| compound | symmetry | functional | result | experiment |
|---|---|---|---|---|
| Pt₄Ni₃Sb | I4/mmm | r2SCAN | ε′(633 nm) -5.7; imaginary part of the dielectric function at 633 nm 27 | - |
| LaCoZn | C2/m | r2SCAN | mean atomic spin moment of cobalt including its induced spin density 0.87 Bohr magnetons | - |
| La2Pd2Al | P4/mbm | r2SCAN | average volume per atom 23.9 Å³ per atom | - |
| In₃PdSc₃Ge₂ | P6̄2m | r2SCAN | magnitude of the Pd quadrupole coupling constant 3.11 MHz; highest Pd NQR frequency 0.932 MHz; electric field gradient V_zz at In -9.60 ×10²¹ V/m²; In-site field-gradient asymmetry parameter 0.25; magnitude of the In quadrupole coupling constant 179 MHz; highest In NQR frequency 29.7 MHz | - |
| W₂CrYO₈ | P2/c | r2SCAN+U | minimum W–O interatomic distance 1.86 Å; minimum Cr–O interatomic distance 1.97 Å; minimum Y–O interatomic distance 2.15 Å | - |
| NiFe | Fd3̄m | r2SCAN | site-resolved magnetic moment (Fe) 2.92 Bohr magnetons; site-resolved magnetic moment (Ni) 0.77 Bohr magnetons | Fe0.5Ni0.5 (alloy, Fm-3m): ordered moment = 2.6 μB (for Fe, neutron diffraction and magnetometry); NiFe (alloy, Fm-3m): ordered moment = 0.6 μB (for Ni, neutron diffuse scattering) |
| SrCoS₂O₈ | R3̄ | r2SCAN+U shifted to the HSE06 gap | n_⊥c (λ = 589 nm) 1.72; index of refraction for c-polarized light (589 nm) 1.70 | - |
| SnInKCl₆ | P312 | r2SCAN+rVV10 | centroid of the occupied Sn 5s PDOS (E_VBM = 0) -4.26 eV; electron occupation of the 5p subshell per tin atom 1.3; electron occupation of the 3p subshell per chlorine atom 5.5; centroid of the occupied Cl 3p PDOS (E_VBM = 0) -2.47 eV | - |
| ferrous fluoborate (Fe(BF₄)₂) | C2/m | GW (G₀W₀@r2SCAN) | theoretical band-gap energy 6.89 eV | - |
| GaPdHf | P6̄2m | r2SCAN | average interband ε₂ between 800 and 2500 nm 23 | - |
| CuCe₃GeS₇ | P6₃ | r2SCAN | centroid of the occupied Ge 4s PDOS (E_VBM = 0) -11.09 eV; electron occupation of the 4p subshell per germanium atom 2.1; electron occupation of the 3p subshell per sulfur atom 4.6; centroid of the occupied S 3p PDOS (E_VBM = 0) -3.40 eV | - |
| CoZrHf₂ | P4/mmm | r2SCAN | Im ε_inter at ħω = 3 eV 15; Im ε_inter at ħω = 5 eV 9.7 | - |
| GaCo₅Nb₂B₂ | P4/mbm | r2SCAN | electron occupation of the 4d subshell per niobium atom 4.2; Nb 4d-band center vs. E_F (occupied states) -3.02 eV; electron occupation of the 3d subshell per cobalt atom 7.8; Co 3d-band center vs. E_F (occupied states) -2.41 eV; electron occupation of the 4s subshell per gallium atom 1.1; Ga 4s-band center vs. E_F (occupied states) -7.63 eV | - |
| V6CN3 | R3 | r2SCAN | spectral width of the hyperbolic regime 0.00 eV; average interband ε₂ between 800 and 2500 nm 53 | - |
| AlInAg₂Se₄ | I4̄ | r2SCAN+rVV10 | energy offset between the first and second valence bands 0.11 eV | - |
| BiSnY₄Se₂ | P2/m | r2SCAN+rVV10 | average atomic basin volume of yttrium from Bader analysis 16.8 Å^3; average atomic basin volume of tin from Bader analysis 40.8 Å^3; average atomic basin volume of bismuth from Bader analysis 41.6 Å^3; average atomic basin volume of selenium from Bader analysis 34.0 Å^3 | - |
| GaZn₃ | I4/mmm | r2SCAN | minimum Zn–Ga interatomic distance 2.77 Å; shortest Zn–Zn distance 2.77 Å | - |
| Cu3Ir4O12 | Im-3 | r2SCAN | volume magnetization μ_0M 0.30 T; spin polarization at the Fermi level 10 % | - |
| Ru | P63/mmc | r2SCAN | worst-axis resistivity scaling figure of merit ρ_0 × λ 4.68 ×10⁻¹⁶ Ω m² | - |
| CaLaIr4 | F-43m | r2SCAN | average volume per atom 18.5 Å³ per atom | - |
| AuPd₁₂Mg₃ | P4/mmm | r2SCAN | ε′(633 nm) -8.8; imaginary part of the dielectric function at 633 nm 16 | - |
| Al₂PdHf | P4/mmm | r2SCAN | heat of formation -0.69 eV atom⁻¹ | - |
| Hg2TeS | I-42d | r2SCAN+rVV10 | average atomic basin volume of mercury from Bader analysis 27.4 Å^3; average atomic basin volume of tellurium from Bader analysis 38.1 Å^3; average atomic basin volume of sulfur from Bader analysis 26.5 Å^3 | - |
| Tl2AcScTe4 | P2/m | r2SCAN+rVV10 | minimum Sc–Te interatomic distance 2.99 Å; minimum Ac–Te interatomic distance 3.27 Å; minimum Tl–Te interatomic distance 3.34 Å | - |
| CsCd13 | Fm-3c | r2SCAN | modulus of rigidity (G) 30.4 GPa; E-modulus 75.2 GPa; Poisson coefficient 0.24; ρ 7.82 g cm⁻³; bulk modulus B 47.9 GPa; universal anisotropy index (5G_V/G_R + K_V/K_R − 6) 0.09 | - |
| Au₃AgLa₄ | Pmm2 | r2SCAN | modulus of rigidity (G) 13.9 GPa; E-modulus 38.9 GPa; Poisson coefficient 0.40; ρ 9.31 g cm⁻³; bulk modulus B 65.0 GPa; universal anisotropy index (5G_V/G_R + K_V/K_R − 6) 4.9 | - |
| Pd₄SrSbP₂ | P4/mmm | r2SCAN | N(E_F) with SOC 0.46 per eV per atom | - |
| Ir₂NiLa | R3̄m | r2SCAN | plasma energy ħω_p 2.83 eV; root mean square (RMS) electron velocity on the Fermi surface 2.82 ×10⁵ m/s; electrical resistivity times electron MFP 18.5 ×10⁻¹⁶ Ω m²; ħω_p,min 2.54 eV; maximum plasma frequency 2.97 eV; resistivity–mean free path product along the best axis 16.9 ×10⁻¹⁶ Ω m² | - |
| La₈Ge₅Te | I4̄ | r2SCAN | volume magnetization μ_0M 0.042 T; spin polarization at the Fermi level 31 % | - |
| V₃CrMg₂S₈ | R3̄m | r2SCAN | site-resolved magnetic moment (Cr) 2.82 Bohr magnetons; site-resolved magnetic moment (V) 1.76 Bohr magnetons | - |
| LaHgGe | C2/m | r2SCAN | worst-axis resistivity scaling figure of merit ρ_0 × λ 34.9 ×10⁻¹⁶ Ω m² | - |
| NbZrO₄F | P222₁ | r2SCAN | mean net atomic charge of Zr from Bader analysis 2.77 e; mean net atomic charge of Nb from Bader analysis 2.87 e; mean net atomic charge of O from Bader analysis -1.22 e; mean net atomic charge of F from Bader analysis -0.77 e | - |